First-principles data

Compound  Symmetry  System  Functional  Calculated energy gap [eV]  experimental value
orthorhombic YBO2Se(100) surface  No. 36  5.6 Å thick film  HSE  3.85  bulk YBO2Se (Cmc21): band gap 3.45 eV (optical)
tetragonal ordered Hg0.5Zn0.5S  No. 122  -  vdW-DF-cx  0.71  -